Formula	Space group	System	Method	Result	lab value
Sc3PtAu2	#164	-	PET-OMAD-S (machine-learned potential)	atomic volume 18 Å^3/atom	-
Cs2TeI6	Fm-3m	+1.6% biaxial strain in the (001) plane	DFT-PBEsol	mass density 4.836 g/cm³; average nearest-neighbor distance 3.194 Å; shortest Te–X distance (X in the first shell) 2.930 Å; largest Te–ligand distance in the first coordination shell 2.938 Å; (001) out-of-plane strain -1.760 %	unstrained Cs2TeI6 (K2PtCl6 type, Fm-3m): density = 4.83 g/cm³ (calculated from X-ray cell, X-ray powder diffraction)
Hf	Fm-3m	-	DFT-PBE	incompressibility 103 GPa	Hf (P63/mmc): bulk modulus = 110.4 GPa (295 K, ultrasonic interferometry)
rock-salt NaBr	#225	-	DFT (LDA)	calculated band-gap energy 3.9 eV	band gap = 7.1 eV